Computed values

Formula	Space group	Case	Method	Volume [Å³ per atom]	measured
monoclinic TiGe2O6	C2	(001) biaxial strain, ε = +0.75%	PET-MAD-S 1.6 (machine-learned potential)	15	-
cubic lead hafnium oxide	Pm-3m	-	r2SCAN meta-GGA	14	PbHfO3 (Pbam): volume = 14.12 Å³/atom (diffraction)
NaCuS	P4/nmm	+3% biaxial strain in the (001) plane	DFT-LDA	16	-
hexagonal Y2OTe2	P-6m2	+1% [0001] uniaxial strain	AM05	27	-
Hg	P6/mmm	+1.6% uniaxial strain along [0001]	r2SCAN meta-GGA	28	unstrained Hg (P21/c): volume = 45.13 Å³/atom (diffraction)
tetragonal BiSc2InN4	P4/mmm	-	DFT (PBEsol)	13	-
trigonal ordered Bi2Te0.5Se0.5	P-3m1	-	DFT (PBE)	34	-
open-framework elemental silicon (Si24)	-	(001) biaxial strain, ε = -1.5%	PET-OMat-S (machine-learned potential)	22	unstrained Si (Fd-3m): volume = 20.02 Å³/atom (298 K, diffraction)
trigonal InAl2As3	P3m1	-	DFT (PBEsol)	25	-
tetragonal ordered In0.5Al0.5P	P-4m2	(001) biaxial strain, ε = +0.8%	r2SCAN meta-GGA	23	-
trigonal ordered Ga0.75Al0.25N	P3m1	(10-10) biaxial strain, ε = +0.5%	DFT (PBEsol)	11	-
cubic Zr3Cu	Pm-3m	-0.5% [111] uniaxial strain	r2SCAN meta-GGA	20	-
monoclinic ordered NbAs0.5P0.5	Pc	(001) biaxial strain, ε = +1.5%	MACE-MPA-0 (machine-learned potential)	17	-
monoclinic CoPtSi2	P2_1	-	DFT-LDA	12	-
C15 TaV2	Fd-3m	-	r2SCAN meta-GGA	15	volume = 15.29 Å³/atom (diffraction)
trigonal La3FeAl2O9	P-3m1	-	CHGNet 0.3.0 (machine-learned potential)	11	-
rhombohedral Li2HCl	R-3m	-	r2SCAN meta-GGA	13	-
rhombohedral Ca2SrP2O8	R-3m	-	DFT (PBEsol)	12	-
rhombohedral ordered Ga0.5Al0.5P	R3m	(0001) biaxial strain, ε = +2.4%	r2SCAN+D4	21	-
h-scandium mononitride	P6_3/mmc	-3% [0001] uniaxial strain	DFT (PBEsol)	13	unstrained ScN (Fm-3m): volume = 10.94 Å³/atom (diffraction)
orthorhombic ordered Zn0.75Hg0.25Te	Amm2	Ima2-type ordering	MACE-MPA-0 (machine-learned potential)	32	-
TaNb3P4	C2	-1.5% uniaxial strain along [100]	DFT (PBEsol)	15	-
tetragonal Sr2HfTiO6	P4/mmm	under 12 GPa pressure	MACE-MPA-0 (machine-learned potential)	12	-
chalcopyrite CdSnSb2	-	(001) biaxial strain, ε = -1.5%	optB88-vdW	36	-